formula  symmetry  method  remark  result  expt.
rock-salt ScN  Fm-3m  DFT (PBEsol)  -  DOS near EF (about ±0.4 eV) 0.040 states/eV per atom; Voigt–Reuss–Hill shear modulus 166.5 GPa; E_Hill 396.7 GPa; c11 429.9 GPa; c12 106.3 GPa; c44 169.8 GPa  -
LaSnPb2  P4/mmm  SCAN  doubtful  DOS near EF (about ±0.4 eV) 0.523 states/eV per atom  -
α-tungsten  -  DFT (LDA)  -  DOS near EF (about ±0.4 eV) 0.489 states/eV per atom  -
fcc titanium  -  DFT (r2SCAN)  -  DOS near EF (about ±0.4 eV) 1.556 states/eV per atom; direction-averaged Drude plasma frequency 5.650 eV; ρ0λ averaged over transport directions 5.930 10⁻¹⁶ Ω m²  Ti (P63/mmc): plasma energy 2.52 eV (Drude fit by eye to infrared optical constants)
hcp Al  P63/mmc  DFT (PBE)  -  DOS near EF (about ±0.4 eV) 0.415 states/eV per atom  -
Ba  Im-3m  DFT (PBEsol)  -  DOS near EF (about ±0.4 eV) 1.405 states/eV per atom; direction-averaged Drude plasma frequency 3.054 eV; ρ0λ averaged over transport directions 22.44 10⁻¹⁶ Ω m²  -
cubic TaNb3C4  Pm-3m  PW91  doubtful  DOS near EF (about ±0.4 eV) 0.345 states/eV per atom  -
A15 niobium-tin  Pm-3n  DFT (r2SCAN)  -  DOS near EF (about ±0.4 eV) 1.123 states/eV per atom  -